Calculated properties

## Sr2HfRuO6 in I4/m, +1% biaxial strain in the (001) plane
r2SCAN results
density of states within about 0.2 eV of the Fermi energy: 0.269 states/eV per atom
degree of spin polarisation around E_F: -100 %
largest local magnetic moment (spin contribution): 1.480 μB

## Hg2AsBr in R3m
LDA results
bulk modulus: 36 GPa

## ZrHf2TaSi8 in C222
PBE results
formation energy per atom: -0.51 eV per atom

## K2BaGeO4 in I-4
PBEsol results
formation energy per atom: -2.04 eV per atom

## SnTiC2 in R-3m
revPBE results
V/N: 12.1 Å^3/atom

## hexagonal La2O2S in P-3m1, +1.2% biaxial strain in the (10-10) plane
PBEsol results
remark: without LO-TO splitting
highest-frequency Γ mode without LO–TO splitting: 396 1/cm

## rock-salt HfC in Fm-3m, -0.5% (001) biaxial strain
PBE results
calculated energy band gap: 0.00 eV

## Bi2Te3 in R-3m
LDA results
remark: doubtful: it includes the strain energy of another functional's geometry
formation energy per atom: -0.20 eV per atom
lab value: formation enthalpy = -79.1 kJ/mol (at 298 K, by electromotive force measurements)

## tetragonal perovskite KNbO3, -0.8% (001) biaxial strain
PBE results
average ε_∞: 5.208
directionally averaged long-wavelength refractive index: 2.282
double refraction (n_e − n_o): -0.345
lab value: unstrained KNbO3 (Amm2): electronic permittivity = 4.69, refractive index = 2.3, size of the birefringence = 0.1478 (single crystal)

## CdSnGe2O4 in Cm
rev-vdW-DF2 results
formation energy per atom: -1.20 eV per atom

## AgIn in P-6m2, +1.5% uniaxial strain along [11-20]
RPBE results
remark: without LO-TO splitting
highest-frequency Γ mode without LO–TO splitting: 138 1/cm

## ordered GeSe0.5Te0.5 in Cm
r2SCAN results
V/N: 26.0 Å^3/atom